Calculated properties

LDA run on ZnIn2Se4 (I-4, no. 82) finished: mh* (harmonic average over directions) = 0.196 m₀
revTPSS run on GaAl2BN4 (I-42m, no. 121), biaxial ε∥ = +1.6%, (100) plane finished: mh* (harmonic average over directions) = 0.553 m₀, total energy per atom referenced to zero strain = 4.914 meV atom⁻¹, mean biaxial stress (tension positive) = 5.312 GPa
r²SCAN+rVV10 run on AlN, biaxial ε∥ = +1%, (0001) plane finished: mh* (harmonic average over directions) = 0.671 m₀, total energy per atom referenced to zero strain = 3.031 meV atom⁻¹, mean biaxial stress (tension positive) = 4.754 GPa
GLLB-SC run on AlSb finished: mh* (harmonic average over directions) = 0.220 m₀; vs measured: hole mass 0.4 m_e
r²SCAN+rVV10 run on NaTlO2 (R-3m, no. 166) finished: mh* (harmonic average over directions) = 1.116 m₀
AM05 run on ScAuO2 (P63/mmc) finished: mh* (harmonic average over directions) = 0.689 m₀
WC run on half-Heusler LuNiSb (F-43m, no. 216) (remark: doubtful: the gap is so narrow that the bands may be inverted) finished: mh* (harmonic average over directions) = 0.238 m₀; vs measured: hole mass 1.2 m_e (300 K, density-of-states mass)
AM05 run on stishovite (SiO2) (P42/mnm), -2.4% uniaxial strain along [110] finished: mh* (harmonic average over directions) = 1.157 m₀
PBEsol run on TiCoAs (F-43m), on the lattice of TiCoSb finished: mh* (harmonic average over directions) = 0.674 m₀, maximum site-projected spin moment = 0.000 Bohr magnetons
PBE run on InGaP2 (P3m1, no. 156) finished: mh* (harmonic average over directions) = 0.157 m₀
AM05 run on K2PdC2 (P-3m1, no. 164) (remark: doubtful) finished: mh* (harmonic average over directions) = 0.733 m₀
WC run on GaP finished: mh* (harmonic average over directions) = 0.208 m₀; vs measured: hole mass 0.5 m_e (zincblende, 300 K)
PBEsol run on NaMgAs (P4/nmm, no. 129) finished: mh* (harmonic average over directions) = 0.253 m₀
LDA run on B1 ZnO, 12 GPa finished: mh* (harmonic average over directions) = 0.722 m₀, shear modulus (VRH average) = 89.90 GPa, E_VRH = 242.1 GPa, C11 = 384.0 GPa, C12 = 201.7 GPa; vs measured: ZnO (P63mc) at ambient pressure: hole mass 0.59 m_e (overall value), shear modulus 44.2 GPa, Young's modulus 119 GPa (ceramic, 298 K, 0.5% porosity)
PBEsol run on Ga2ScN3 (I-4m2) finished: mh* (harmonic average over directions) = 0.975 m₀, shear modulus (VRH average) = 63.18 GPa, E_VRH = 168.6 GPa, C11 = 306.4 GPa, C12 = 64.13 GPa
rSCAN run on rock-salt BaTe (Fm-3m), -0.75% uniaxial strain along [110] finished: mh* (harmonic average over directions) = 0.407 m₀, total energy per atom referenced to zero strain = 0.307 meV atom⁻¹, σ_uniaxial (tensile > 0) = -0.281 GPa
revPBE run on NaCl, 6 GPa finished: mh* (harmonic average over directions) = 1.147 m₀
PBEsol run on Al2AsSb (P-4m2, no. 115), 4 GPa finished: mh* (harmonic average over directions) = 0.211 m₀
LDA run on K2SrC2O6 (R-3m, no. 166) finished: mh* (harmonic average over directions) = 2.476 m₀
MS2 run on 3C-SiC (F-43m, no. 216) finished: mh* (harmonic average over directions) = 0.500 m₀; vs measured: hole mass 0.45 m_e (3C)
rev-vdW-DF2 run on CaAlSiH (P3m1), on the lattice of SrAlSiH finished: mh* (harmonic average over directions) = 0.442 m₀
LDA (VWN) run on 2H-SnS2 (P-3m1, no. 164), biaxial ε∥ = -0.5%, (0001) plane finished: mh* (harmonic average over directions) = 0.740 m₀
PBEsol run on HfSiO4 (I41/amd, no. 141) finished: mh* (harmonic average over directions) = 2.322 m₀, shear modulus (VRH average) = 111.0 GPa, E_VRH = 287.7 GPa, C11 = 441.3 GPa, C12 = 73.41 GPa; vs measured: Young's modulus 297 GPa (powder, nanoindentation)
GLLB-SC run on In2AlN3 (P-3m1, no. 164), uniaxial strain ε = -2.4% along [0001] finished: mh* (harmonic average over directions) = 0.795 m₀
vdW-DF-cx run on Zn4Te3Se (P-43m, no. 215) finished: mh* (harmonic average over directions) = 0.189 m₀, shear modulus (VRH average) = 23.73 GPa, E_VRH = 62.40 GPa, highest Γ-point phonon frequency of the simulation cell = 209.1 cm^-1, ΔH_mix relative to ZnSe (F-43m) and ZnTe (F-43m) = 15.51 meV atom⁻¹, Poisson's ratio (Hill) = 0.315
LDA run on Sc2GaN3 (I4/mmm) (remark: doubtful: the gap is so narrow that the bands may be inverted) finished: mh* (harmonic average over directions) = 0.339 m₀
LDA run on AlAs, uniaxial strain ε = -3% along [111] finished: mh* (harmonic average over directions) = 0.247 m₀, total energy per atom referenced to zero strain = 8.468 meV atom⁻¹, σ_uniaxial (tensile > 0) = -4.027 GPa
PBEsol+D3(BJ) run on perovskite KMgF3 (Pm-3m) (remark: doubtful) finished: mh* (harmonic average over directions) = 2.393 m₀
PBE+D3 run on InP, uniaxial strain ε = +1.2% along [110] finished: mh* (harmonic average over directions) = 0.117 m₀; vs measured: unstrained InP (F-43m): hole mass 0.64 m_e (weighted average)
PW91 run on antifluorite Na2Se (Fm-3m, no. 225) finished: mh* (harmonic average over directions) = 0.738 m₀
LDA run on scheelite-type BaMoO4 (I41/a, no. 88), 12 GPa (remark: doubtful) finished: mh* (harmonic average over directions) = 2.461 m₀
PBEsol run on Cd2TeS (Cm) finished: mh* (harmonic average over directions) = 0.197 m₀, shear modulus (VRH average) = 14.32 GPa, E_VRH = 39.13 GPa, highest Γ-point phonon frequency of the simulation cell = 257.1 cm^-1, ΔH_mix relative to CdS (P63mc) and CdTe (P63mc) = 38.86 meV atom⁻¹, Poisson's ratio (Hill) = 0.366